r²SCANh gives ilmenite silver antimonate (space group R3̄, no. 148) a volume per atom of 14 Å³ per atom. Measurements on AgSbO3 (Fd-3m) find a volume of 13.44 Å³/atom (298 K, diffraction). r²SCAN+rVV10 gives KCuTe (space group P4/nmm) a volume per atom of 26 Å³ per atom. Measurements on KCuTe (P63/mmc) find a volume of 28.57 Å³/atom (diffraction). hybrid DFT (HSE06) gives PbBiO2I (space group Cmcm) a volume per atom of 23 Å³ per atom. DFT (r2SCAN) gives NaCoP (space group P4/nmm) a volume per atom of 16 Å³ per atom.